Computed values

Formula & Space group & System & Theory & Remark & V/N [Å^3/atom] & measured \\
\hline
lithium tantalum osmium germanide (LiTaOsGe) & F$\bar{4}$3m & - & DFT (r2SCAN) & - & 14.3 & - \\
AuIn2 & Fm-3m & -0.75% uniaxial strain along [110] & DFT (r2SCAN) & - & 23.7 & unstrained AuIn2 (Fm-3m): volume = 22.91 Å³/atom (diffraction) \\
lithium rubidium sodium selenide (LiRbNa$_2$Se$_2$) & P4mm & - & PET-OMat-S+D3(BJ) (machine-learned potential) & - & 26.8 & - \\
Ba2RuZnO6 & Fm-3m & - & DFT-PBEsol & not the ground state & 12.9 & - \\